Calculated properties

- Ag1 Al1 in R-3m, (11-20) face, 10.4 Å slab: GGA-PBE surface energy 0.81 J/m2
- Al1 In2 O6 Sc1 in R3: GGA-PBEsol lattice constant a 5.272 Å, lattice constant c 14.05 Å
- Hf1 O4 W1 in Cmmm: GGA-PBE (remark: doubtful: it includes the strain energy of another functional's geometry) energy of formation -2.49 eV/atom
- S2 Sc1 Tl1 in P6_3/mmc, (11-20) face, 7.6 Å slab: r2SCAN meta-GGA ionization energy 4.93 eV
- Pt1 Ru3 in Imm2: GGA-PBEsol density of states within about 0.4 eV of the Fermi level 1.079 states/eV per atom
- WMoN2 in P3m1, neutral N vacancy (site 4 of 4), 32-atom cell, from the pure elements: PET-OMat-S (machine-learned potential) defect formation energy 1.38 eV
- Al2 Ti1 in I4_1/amd: SevenNet-l3i5 (machine-learned potential) volume 15.9 Å³/atom; vs measured: Al2 Ti1 (Cmmm): volume 16.09 Å³/atom (diffraction)
- Co2 Cu3 Ni2 Pd1 in Pmm2: GGA-PBE net moment 0.57 μB/atom
- MgGeN2 in R3m: PET-MAD-S 1.6 (machine-learned potential) bulk modulus 137 GPa
- α-lead(II) oxide, two-dimensional crystal, 2L: HSE06@PBE calculated band gap 2.86 eV; vs measured: bulk PbO (litharge (α, tetragonal), P4/nmm): band gap 1.9 eV
- rock salt lead sulfide, (001) face, 5.9 Å slab: vdW-DF-C09 ionization energy 4.59 eV; vs measured: PbS (Fm-3m): ionisation energy 5 eV (photoemission threshold)
- As1 In2 Sb1 in I-42d: GGA-PBEsol (remark: doubtful: the cell and its end members may not have kept one structure) energy of mixing from InSb and InAs in the I-4m2 structure -3.129 meV/atom
- AuAg3, (0001) film, about 9 Å thick, with Pt for the outermost Ag: GGA-PBEsol mean distance to the nearest neighbour 2.813 Å, height between the outermost atoms 7.085 Å, distance from a replaced site to the nearest atom of the rest of the film 2.806 Å
- Co1 Fe1, (110)-cut slab, roughly 10 angstroms thick: GGA-PBEsol work function 4.95 eV
- As1 Cd1 Co1 in P4/nmm: GGA-PBEsol lowest optical phonon at the zone centre (negative if imaginary) 76.89 cm⁻¹
- MgSn2Br6 in P-31m: r2SCAN meta-GGA mean electronic relative permittivity 4.857, long-wavelength refractive index (mean over directions) 2.204
- Li2 Mg1 Pb1 in P6_3/mmc, (0001) face, 8.6 Å slab: GGA-PBE (remark: doubtful: the k-mesh, or the interpolation on it, may be too coarse) work function 2.79 eV
- platinum ditelluride (PtTe2), indium dopant on a platinum site in a sheet, 8.33% In doping: GGA-PBE height between the outermost atoms 3.070 Å, mean distance from the doped site to its 6 nearest neighbours 2.967 Å, change in area per atom -0.471 %
- O2 S1 Zn3 in Cmc2_1, (110) face, 15.3 Å slab: GGA-PBEsol surface energy 0.66 J/m2
- CrB-type zirconium monosilicide, neutral interstitial nitrogen, in the zirconium-rich limit, using a cell of 24 atoms: DFT-LDA (remark: doubtful: it includes the strain energy of another functional's geometry) defect formation energy -0.78 eV
- Ta5Nb in P2/m, (100) surface, 8.5 Å film: GGA-PBEsol work function 3.90 eV
- Cl2 Cu2 P2 W1, neutral phosphorus vacancy in a sheet, 28 atoms per supercell: GGA-PBEsol (remark: doubtful: the moment doesn't fit the electron count, so bands are partly filled on this k-mesh) net spin moment of the cell 0.500 μB, largest spin moment on one atom 0.110 μB
- TiTaNbAl9 in Fmm2, Zn substituting for Al (next to 8 Al, 1 Nb, 1 Ta and 2 Ti), 1 in 27: GGA-PBE lattice constant a 5.439 Å, lattice constant b 8.622 Å, lattice constant c 16.33 Å, mean distance from the doped site to its 12 nearest neighbours 2.830 Å, change in volume per atom -0.017 %
- zinc blende tin carbide in F-43m, (110) face, 3.6 Å layer with hydrogen surface passivation: HSE06@PBE ionization energy 5.52 eV